First-principles data

cubic LuN (Fm-3m) by revPBE+D3 => cell volume per atom 13.1 Å³/atom [experiment: volume 13.53 Å³/atom (diffraction)]
trigonal Cs3Bi2I6Cl3 (P-3m1) by vdW-DF-cx => cell volume per atom 41.4 Å³/atom
triclinic Na2Be4(B2O5)(BO3)2 (P1) by r²SCAN0 => cell volume per atom 9.4 Å³/atom
pyrite-type OsTe2 by vdW-DF-cx => cell volume per atom 22.0 Å³/atom [experiment: volume 21.81 Å³/atom (diffraction)]
PtAs2 (Pa-3) by PBE0 => cell volume per atom 17.8 Å³/atom [experiment: volume 17.70 Å³/atom (diffraction)]
cubic Nb3Sn by RPBE => cell volume per atom 19.1 Å³/atom [experiment: volume 18.42 Å³/atom (diffraction)]
B2 LuPd by OFR2 => cell volume per atom 19.6 Å³/atom [experiment: volume 19.91 Å³/atom (diffraction)]
cubic Mg3Al2Si3O12 (Ia-3d) by DFT-LDA => cell volume per atom 9.1 Å³/atom [experiment: volume 9.36 Å³/atom (30 K, diffraction)]
C15 TaCo2 (Fd-3m) by MS2 => cell volume per atom 12.6 Å³/atom [experiment: volume 12.59 Å³/atom (diffraction)]
C40 NbSi2 by PBE0 => cell volume per atom 14.4 Å³/atom [experiment: volume 14.60 Å³/atom (diffraction)]
RbPb2Cl5 (P21/c) by GGA-PBEsol => cell volume per atom 27.6 Å³/atom
α′-Ga2S3 (Cc) by B3LYP => cell volume per atom 23.6 Å³/atom [experiment: volume 21.34 Å³/atom (294 K, diffraction)]
monoclinic TlGaSe2 (C2/c) by r²SCAN-L => cell volume per atom 29.1 Å³/atom [experiment: volume 28.00 Å³/atom (diffraction)]
trigonal Pt2Al3 (P-3m1) by PBE+D3 => cell volume per atom 15.8 Å³/atom
CdCl2-type NiCl2 (R-3m) by r²SCAN+U+rVV10 => cell volume per atom 19.9 Å³/atom [experiment: volume 20.31 Å³/atom (diffraction)]
cubic Gd2O3 (Ia-3) by r²SCANh => cell volume per atom 15.7 Å³/atom [experiment: volume 15.80 Å³/atom (293 K, diffraction)]
rhombohedral SbAs (R3m) by HSE06+D3 => cell volume per atom 24.1 Å³/atom [experiment: SbAs (R-3m): volume 25.35 Å³/atom (diffraction)]
orthorhombic ErBiW2O9 (Pnma) by r²SCAN+rVV10 => cell volume per atom 13.4 Å³/atom [experiment: volume 13.79 Å³/atom (293 K, diffraction)]
alpha-V2O5 by GGA-PBEsol => cell volume per atom 12.7 Å³/atom [experiment: volume 12.80 Å³/atom (292 K, diffraction)]
B2 ScAg (Pm-3m) by PBE0 => cell volume per atom 20.2 Å³/atom [experiment: volume 19.86 Å³/atom (diffraction)]
1T-TiS2 (P-3m1) by BLYP (remark: it relaxed far from the starting structure) => cell volume per atom 40.5 Å³/atom [experiment: volume 19.14 Å³/atom (diffraction)]
MgTe2O5 (Pbcn) by BLYP => cell volume per atom 15.9 Å³/atom [experiment: volume 14.44 Å³/atom (295 K, diffraction)]
NaCl-type SrTe by AM05 => cell volume per atom 36.7 Å³/atom
Li2WO4-I by HSEsol => cell volume per atom 13.3 Å³/atom [experiment: volume 13.61 Å³/atom (diffraction)]